corundum-type Ti₂O₃ by revPBE (remark: doubtful) → DOS near EF (about ±0.2 eV) 0.412 states/eV per atom
Sn₂FeNaO₆ (C2/c, #15), +0.8% biaxial strain in the (001) plane by optB88-vdW (remark: not the ground state) → magnetization M 0.5 μB/atom
Al₃Pt₂ (P3̄m1, #164), at 4 GPa by r2SCAN → DOS near EF (about ±0.2 eV) 0.161 states/eV per atom, Tm 1840 K; vs experiment: Al3Pt2 (P-3m1) at ambient pressure: melting point 1800 K (thermal analysis)
PbMgS₂ (R3m, #160) by PBEsol → V/N 28 Å3/atom
Mn₂LiNa₃O₆ (P3̄1m, #162) by PBE+U → V/N 10 Å3/atom
SnGaZr₆ (P6̄m2, #187) by PET-OMat-S (machine-learned potential) → modulus of rigidity (Hill average) 40.89 GPa, E_VRH 107.5 GPa, C11 145.5 GPa, C12 85.70 GPa, C13 59.77 GPa, C33 166.1 GPa
ReMoTe₄ (P6̄m2, #187), at 4 GPa by rev-vdW-DF2 → lattice parameter a 3.495 Å, length of lattice vector c 13.31 Å, ρ_calc 9.351 g cm⁻³, avg. NN distance rNN 2.710 Å, smallest first-neighbour distance of molybdenum 2.720 Å, distance from molybdenum to the furthest atom in its first coordination sphere 2.720 Å
Sn₂Fe₃Mn₃ (P4mm, #99) by PBEsol → V/N 13 Å3/atom